Computed values

Crystal, Symmetry, System, Method, Result, experimental value
triclinic CsInSn₂Se₆, No. 1, -, HSE06 hybrid DFT, "calculated smallest direct band-gap energy Eg,dir 2.24 eV", -
RaMgPt2, I4/mcm, -, r2SCAN meta-GGA, density ρ 10.73 g/cm³; ΔE vs. competing phases 478 meV atom⁻¹; atomisation energy per atom 3.99 eV atom⁻¹; electronic DOS g(EF) 0.07 per eV per atom, -
tetragonal Fe₂Be, No. 140, "double counting: fixed, kelvin: 600", "PBEsol+DMFT at 600 K with a fixed double counting, paramagnetic", "calculated paramagnetic-phase band gap from dynamical mean-field theory 0.0 eV; correlation-induced mass enhancement calculated with DMFT 2.9; linear specific-heat coefficient γ (DMFT, per f.u.) 43.1 mJ/(mol K²); largest dynamically screened local magnetic moment along a single axis in the paramagnetic phase (DMFT) 1.3 μ_B; largest instantaneous local magnetic moment along one axis from DMFT 2.12 μ_B", -
CdZn(OH)4, P21, no spin, r²SCAN+D4, enthalpy of formation -1.22 eV atom⁻¹, -
rhombohedral Hg₂MoSe₂, No. 160, -, HSEsol, enthalpy of formation -0.44 eV atom⁻¹, -
rhombohedral ordered CaZr₀.₅Ti₀.₅O₃, No. 146, -, r2SCAN meta-GGA, enthalpy of formation -3.48 eV atom⁻¹, -
orthorhombic CuSiB₆, No. 60, -, HSEsol, enthalpy of formation 0.00 eV atom⁻¹, -
tetragonal MnTe, No. 93, -, r²SCAN+rVV10, average volume per atom 29.9 Å3/atom, MnTe (P63/mmc): volume 26.62 Å³/atom (diffraction)
orthorhombic TiCrB₈, No. 47, -, r2SCAN meta-GGA, density ρ 3.86 g/cm³; atomisation energy per atom 5.99 eV atom⁻¹; electronic DOS g(EF) 0.25 per eV per atom, -
monoclinic NaFe₂TiO₆, No. 5, -, r2SCAN meta-GGA, maximum local magnetic moment 3.85 μ_B; magnetization 0.83 T, -
monoclinic TlBiI₄, No. 13, -, r²SCAN+rVV10, average volume per atom 42.7 Å3/atom, -
cubic Mn₂RhPt, No. 225, transition: Curie, r²SCAN linear response, θCW (linear response) 531 K, -
RaBaFe2O5, C2, -, r²SCAN+rVV10, density ρ 6.28 g/cm³; ΔE vs. competing phases 15 meV atom⁻¹; atomisation energy per atom 5.43 eV atom⁻¹, -
tetragonal Cs₄BiSbCl₁₂, No. 123, -, r²SCAN with spin-orbit coupling, r2SCAN spin splitting at the valence band maximum 0.000 meV; r2SCAN-calculated Rashba SOC parameter α of the VB edge 0.00 eV Å; CB-edge spin splitting Δc from r2SCAN 0.000 meV; CBM Rashba splitting parameter calculated with r²SCAN 0.00 eV Å; valley splitting energy at the top of the valence band with the r2SCAN meta-GGA 0.000 meV, -
monoclinic IrTeBr, No. 12, -, r²SCAN+rVV10, average volume per atom 25.3 Å3/atom, -
rhombohedral TiVH₄, No. 166, -, r2SCAN meta-GGA, density ρ 4.18 g/cm³; ΔE vs. competing phases 19 meV atom⁻¹; atomisation energy per atom 3.51 eV atom⁻¹; electronic DOS g(EF) 0.40 per eV per atom, -